| formula | space group | case | measured | method | remark | result |
|---|---|---|---|---|---|---|
| lithium indate (LiInO2) | I-42d, no. 122 | - | - | r²SCAN | - | electron effective mass 0.34 m0 |
| Ti2TaIn | P4/mmm, no. 123 | - | - | r²SCAN | - | near-Fermi-level density of states (DOS, window half-width ≈ 0.2 eV) 0.900 states/eV per atom; mean carrier speed at the Fermi energy 3.420 10⁵ m/s; VRH shear modulus G 56.97 GPa; Young's modulus (Voigt–Reuss–Hill average) 148.5 GPa; elastic stiffness constant C11 168.1 GPa; elastic stiffness constant C12 124.7 GPa |
| HfSeTe | P-3m1 | - | - | optB88-vdW | - | near-Fermi-level density of states (DOS, window half-width ≈ 0.2 eV) 0.240 states/eV per atom |
| LuIr4Au | F-43m, no. 216 | - | - | r²SCAN | - | E_form -0.25 eV per atom |
| NbMo2Ru | Ama2 | - | - | PET-OMAD-S (machine-learned potential) | without LO-TO splitting | highest phonon wavenumber at q = 0 (without LO–TO splitting) 283 cm-1 |
| Ge8SnSi | Cm, no. 8 | - | - | HISS | doubtful: it includes the strain energy of another functional's geometry | alloy formation enthalpy from the C2/m parent compounds Ge4Si and Ge4Sn 8.840 meV per atom |
| barium metatantalate (BaTa2O6) | P-31m, no. 162 | - | BaTa2O6 (orthorhombic): band gap = 4.1 eV | BLYP | - | computed band gap 4.10 eV |
| Al5P4Sb | I-4, no. 82 | (001) biaxial strain, ε = -3% | - | HSE06 | - | computed band gap 1.78 eV |
| TaPt5 | C2/m, no. 12 | (001) biaxial strain, ε = -1.5% | - | LDA | - | near-Fermi-level density of states (DOS, window half-width ≈ 0.2 eV) 0.649 states/eV per atom |
| vanadium(IV) sulfide (VS2) | R3m, no. 160 | - | VS2 (P-3m1): highest zone-centre phonon = 390 cm⁻¹ (powder, 5 K, far-infrared absorption in a CsI pellet) | HSE06+D3(BJ) | without LO-TO splitting | highest phonon wavenumber at q = 0 (without LO–TO splitting) 484 cm-1 |
| TaNbPdNi | P4mm, no. 99 | - | - | PET-OMat-S (machine-learned potential) | - | elastic stiffness constant C44 89.84 GPa; Poisson's ratio (Hill) 0.371 |
| InGaV2O8 | C2/m, no. 12 | - | - | PBEsol | doubtful | electron effective mass 2.78 m0 |